DFT results

Crystal	Space group	System	Theory	Remark	Result	experimental value
In₃P₂As	P3m1, #156	+1.5% biaxial strain parallel to (0001)	GFN1-xTB (tight binding)	-	lowest Γ-point phonon frequency excluding acoustic modes (imaginary reported as negative) 30.85 cm-1	-
magnesium titanium trioxide	I4/mcm, #140	constrained to the MgHfO₃ lattice	PBE	-	calculated lowest direct band-gap energy E_dir 2.084 eV	unstrained MgTiO3 (R-3): band gap = 3.7 eV (298 K)
ReTcO6	P4/mmm	-	PW91	-	DOS near EF (about ±0.2 eV) 0.253 states/eV per atom	-
PtNiSi₂	Pmn2₁, #31	+0.75% uniaxial strain parallel to [010]	PBEsol	-	cell length a 3.487 angstrom; length of lattice vector b 5.380 angstrom; cell parameter along the c axis 5.746 angstrom; mass density 9.549 g cm⁻³; ⟨dNN⟩ 2.345 angstrom; shortest Ni–X distance (X in the first shell) 2.346 angstrom	-
α-zirconium	-	-2.4% biaxial strain parallel to (0001)	LDA	-	mean atomic volume 21.3 Å³ per atom	unstrained Zr (P63/mmc): volume = 23.28 Å³/atom (diffraction)
AuSn₈Sb	C222, #21	+3% biaxial strain parallel to (100)	PBE	-	average in-plane stress (σxx + σyy)/2 (tensile > 0) 1.576 GPa	-
Li2BiSbS6	R-3	-	PBEsol	-	mean atomic volume 21.3 Å³ per atom	-
InGaSe₂	-	2D sheet	PBEsol	doubtful	EA 4.44 eV	-
bcc Fe	Im-3m	-	PBE	-	magnetic moment 2.25 μ_B/atom	saturation moment per atom = 2.2 μB (bcc)
Ga3V3N8	P-6	-	PBEsol	-	mean atomic volume 12.8 Å³ per atom	-
B2 PdCu	Pm-3m	-	WC	doubtful	DOS near EF (about ±0.2 eV) 0.649 states/eV per atom	-
Li₂PdO₂	Immm, #71	+2% biaxial strain parallel to (100)	PBE	-	cell length a 2.995 angstrom; length of lattice vector b 3.872 angstrom; cell parameter along the c axis 9.440 angstrom; mass density 4.621 g cm⁻³; ⟨dNN⟩ 2.005 angstrom; shortest O–X distance (X in the first shell) 1.991 angstrom	Li2PdO2 (Immm): a = 2.975, b = 3.74, c = 9.354 Å (diffraction, on the paper's own axes); unstrained Li2PdO2 (Li2CuO2 type, Immm): density = 4.85 g/cm³ (single crystal, X-ray density, single-crystal X-ray diffraction)